Simulation summary

Within PBE, Si2Sb2O (I4/mmm) is found to have a formation enthalpy of -0.38 eV atom⁻¹.
Pt2Co2GeSi3 (Pm, monoclinic) was studied in PET-MAD-S 1.6 (machine-learned potential), where its average volume per atom equals 13.7 Å³ per atom.
Zr2S3Se (P3m1) was studied in LDA, where its directionally averaged hole effective mass (harmonic mean) equals 0.284 m₀.
GeSi2O6 (C222, orthorhombic) (+1.6% [001] uniaxial strain, lateral dimensions fixed) was studied in PBE, where its mean nearest-neighbour distance equals 1.643 angstrom, its min. O–1NN distance equals 1.627 angstrom and its longest O–X distance (X = first-shell neighbor) equals 1.750 angstrom.
BeSc2P2S (P-6m2, hexagonal) (at 3 GPa) was studied in PBE0, where its calculated band gap equals 1.68 eV.
Within SevenNet-0+D3(BJ) (machine-learned potential), Sr2MgTeO6 (C2/m) is found to have an average volume per atom of 12.6 Å³ per atom.
Within PBE, MgGeN2 (P-6m2, hexagonal) (remark: doubtful) is found to have a D(E) averaged from about 0.2 eV below to about 0.2 eV above EF of 0.068 states/eV per atom.
Within PBE, orthorhombic BaTiO3 (biaxial ε∥ = -4.5%, (010) plane) is found to have a lattice parameter a of 3.803 angstrom, a length of lattice vector b of 5.938 angstrom, a c of 5.596 angstrom, a density of 6.129 g/cm^3, a mean nearest-neighbour distance of 2.040 angstrom and a min. Ba–1NN distance of 2.670 angstrom. Measurements on BaTiO3 (Amm2) find a = 3.983, b = 5.675, c = 5.692 Å (neutron diffraction, on the paper's own axes). Measurements on unstrained BaTiO3 (P4mm) find a density of 6.02 g/cm³ (300 K).
RuNiAl2 (P4/mmm) was studied in WC, where its formation enthalpy equals -0.70 eV atom⁻¹.
Within PET-OMat-S (machine-learned potential), Mg6SSe4Te (P3m1, trigonal) is found to have a formation enthalpy of -1.20 eV atom⁻¹.
w-BN (biaxial ε∥ = +1.6%, (11-20) plane) was studied in HSE06@PBE, where its calculated direct band gap equals 9.719 eV. In experiments on BN (hexagonal (layered), P63/mmc), the smallest direct gap is 6.42 eV (film, 300 K, photocurrent excitation spectroscopy).
Within PBE, Sr2ZrRuO6 (I4/m, tetragonal) is found to have a D(E) averaged from about 0.2 eV below to about 0.2 eV above EF of 0.272 states/eV per atom, a spin polarization near the Fermi level of -98.97 % and a maximum spin magnetic moment on a single atom of 1.090 Bohr magnetons.
ThSb2 (P4/nmm) was studied in PET-OMat-S (machine-learned potential), where its average volume per atom equals 29.9 Å³ per atom. In the lab, it shows a volume of 28.97 Å³/atom (diffraction).
tetragonal PbTiO3 (P4mm) was studied in r2SCAN, where its mean nearest-neighbour distance equals 1.994 angstrom and its lattice parameter a equals 3.867 angstrom. When it is measured, a = 3.902, c = 4.143 Å (tetragonal perovskite).
Ni4AgAuSn2 (P4/mmm, tetragonal) (biaxial ε∥ = +1.5%, (001) plane) was studied in MACE-MPA-0 (machine-learned potential), where its strain energy per atom equals 1.018 meV atom⁻¹ and its mean biaxial stress (tension positive) equals 0.786 GPa.
Within PBE0@PBE, InGa2AlO6 (R3, rhombohedral) (under uniaxial strain of +3% in the [1-100] direction) is found to have a calculated band gap of 4.85 eV.
Within LDA, L10 NiFe (P4/mmm, tetragonal) (under uniaxial strain of +1% in the [100] direction) is found to have a D(E) averaged from about 0.2 eV below to about 0.2 eV above EF of 0.667 states/eV per atom, a mean Fermi velocity ⟨vF⟩ of 4.317 10⁵ m/s, a spin polarization near the Fermi level of -46.16 % and a maximum spin magnetic moment on a single atom of 2.585 Bohr magnetons. In the lab, unstrained NiFe (alloy, Fm-3m) shows an ordered moment of 2.6 μB (for Fe, neutron diffuse scattering).
Within PBEsol, Li2Sr (Fd-3m) is found to have a formation enthalpy of 0.00 eV atom⁻¹.
Within r2SCAN, SrZn2N2 (P2/m) is found to have a lattice parameter a of 4.073 angstrom, a length of lattice vector b of 3.398 angstrom, a c of 5.606 angstrom, a density of 5.510 g/cm^3, a mean nearest-neighbour distance of 2.094 angstrom and a lattice angle β of the conventional cell of 106.9 degrees.
Within PBE, Sr2AlNbO6 (P4/mmm, tetragonal) (with the lattice vectors of Sr2ScNbO6) (remark: doubtful) is found to have a CBM effective mass of 0.41 m₀.
Within PBEsol, SiO2 (Ima2, orthorhombic) (biaxial ε∥ = -2.4%, (001) plane) is found to have a strain energy per atom of 7.392 meV atom⁻¹ and a mean biaxial stress (tension positive) of -2.315 GPa.
spinel CdCr2S4 (Fd-3m, cubic) was studied in PBEsol, where its maximum spin magnetic moment on a single atom equals 2.879 Bohr magnetons. Experimentally, CdCr2S4 (Fd-3m) has an ordered moment of 3 μB (normal cubic spinel, single crystal, for Cr, 2 K, SQUID magnetometry).
cubic perovskite PbSnO3 (Pm-3m) was studied in PBEsol, where its average volume per atom equals 13.5 Å³ per atom. As measured, PbSnO3 (Fd-3m) has a volume of 15.39 Å³/atom (diffraction).
Within LDA, Li2NbSe2 (P-4m2, tetragonal) (biaxial ε∥ = +1.6%, (001) plane) is found to have a D(E) averaged from about 0.2 eV below to about 0.2 eV above EF of 0.766 states/eV per atom.
Within PET-OMAD-S (machine-learned potential), ZrTa (Cmmm) is found to have an average volume per atom of 19.3 Å³ per atom.
Within PBEsol, WN (P63/mmc) (-1.5% biaxial strain in the (0001) plane) is found to have an ε⊥ (normal to the (0001) plane) of 0.882 %.
Hg2BiBr (P3m1, trigonal) was studied in PET-OMAD-S (machine-learned potential) (remark: without LO-TO splitting), where its highest-frequency Γ mode without LO–TO splitting equals 137 1/cm.
TiW2CN2 (P-6m2) was studied in PBEsol, where its formation enthalpy equals -0.91 eV atom⁻¹.
Within CHGNet 0.3.0 (machine-learned potential), CoNi3Al4 (R-3m, rhombohedral) is found to have an average volume per atom of 11.9 Å³ per atom.
Bi2GaInO6 (P-6m2, hexagonal) was studied in MACE-MPA-0 (machine-learned potential), where its formation enthalpy equals -1.57 eV atom⁻¹.
Within PBEsol, In3Ga2AlAsN5 (P3m1, trigonal) is found to have a lattice parameter a of 3.448 angstrom, a c of 34.91 angstrom, a density of 6.060 g/cm^3, a mean nearest-neighbour distance of 2.051 angstrom, a min. Al–1NN distance of 1.842 angstrom and a longest Al–X distance (X = first-shell neighbor) of 2.055 angstrom.
Cr2O3 (R-3c) (+0.75% uniaxial strain along [11-20]) was studied in PBEsol (remark: doubtful), where its directionally averaged hole effective mass (harmonic mean) equals 2.497 m₀.